DFT results

1. L12 Pd3V: SevenNet-0 (machine-learned potential) (remark: not the ground state) speed of sound (longitudinal, polycrystalline) 4.769 km s⁻¹, polycrystalline shear wave velocity 2.348 km s⁻¹, elastic-constant Debye temperature TD 319.2 K; vs lab value: Pd3V (I4/mmm): longitudinal speed of sound = 5.14 km/s (by ultrasonic measurement, on a polycrystal), transverse speed of sound = 2.66 km/s (by ultrasonic measurement, on a polycrystal)
2. triclinic Au2P2TeSe3 in P1: r²SCAN+D3(BJ) softest optical mode frequency at q = 0 (negative if unstable) 52.14 cm^-1
3. rhombohedral ZnYPO in R-3m: r2SCAN softest optical mode frequency at q = 0 (negative if unstable) 85.89 cm^-1, mean phonon thermal conductivity κph at a temperature of 300 K 8.511 W m-1 K-1, κL (⊥ c, 300 K) 9.698 W m-1 K-1, lattice thermal conductivity κL along c at 300 K 6.138 W m-1 K-1, isotropic average of the lattice thermal conductivity tensor at 300 K in the absence of isotopic disorder 8.700 W m-1 K-1
4. tetragonal SnIn2ZnSb4 in I-42m: PBEsol elastic modulus C44 28.68 GPa, ν (Hill average) 0.290, speed of sound (longitudinal, polycrystalline) 3.605 km s⁻¹, polycrystalline shear wave velocity 1.960 km s⁻¹, elastic-constant Debye temperature TD 203.4 K